First-principles data

SnZrHfS6 (R3) | rVV10 | volume: 23 Å³ per atom
PdBr4 (I41md) | HSE06 (remark: doubtful: it relaxed to a cell whose proportions differ from the given one's by over 8%) | calculated smallest direct gap: 0.615 eV
HgAu2SiSSe3 (Cm) | HSE06 (remark: without LO-TO splitting) | highest zone-center phonon: 506 cm⁻¹
CuTiZr (Imma) | GGA-PBEsol | density of states within about 0.2 eV of the Fermi level: 1.541 states/eV per atom | shear modulus (Hill average): 39.64 GPa | Young's modulus (Hill average): 107.3 GPa | Drude plasma energy (mean over directions): 3.608 eV | resistivity times mean free path, ρλ (mean over directions): 8.908 10⁻¹⁶ Ω m² | Poisson's ratio (Hill average): 0.354
CaI2 (calcium iodide) (P-62m) | r2SCAN+D3(BJ)-ATM | highest zone-centre vibration of the computed cell: 141.7 cm⁻¹
Ge3Si2 (R-3m), +3% biaxial strain in the (0001) plane | PET-OMAD-S (machine-learned potential) | volume: 23 Å³ per atom
Al2GaIn3As6 (P3m1) | TASK | hole mass (harmonic mean over directions): 0.234 m_e
InSc2Cd (C2/m) | GAM | density of states within about 0.4 eV of the Fermi level: 0.828 states/eV per atom
Sn2Si3C4Ge (P3m1), uniaxial [11-20] strain of +1% | r²SCAN | mean transverse strain: -0.189 %
Fe6Mo2CrSi3 (Immm) | SevenNet-0 (machine-learned potential) (remark: doubtful: it relaxed to a cell whose proportions differ from the given one's by over 8%) | formation energy: -0.4 eV per atom
CuAu-ordered GaAlN2 (P-4m2), at 6 GPa | GGA-PBEsol (remark: without LO-TO splitting) | highest zone-center phonon: 711 cm⁻¹
Zn2CdMgS4 (I-4) | mBEEF | hole mass (harmonic mean over directions): 0.518 m_e
CdSiF6 (R-3) | HSE03 | volume: 13 Å³ per atom
trigonal barium disilicide (P-3m1), +1.5% (10-10) biaxial strain | LDA | volume: 24 Å³ per atom; vs experiment: unstrained BaSi2 (P-3m1): volume 25.20 Å³/atom (diffraction)
MgLu2IrO6 (R-3), on the lattice of MgLu2CoO6 | r²SCAN | lowest optical phonon at the zone centre (negative if imaginary): -95.09 cm⁻¹
Sn4CuCo (P4/mmm) | LDA | formation energy: -0.1 eV per atom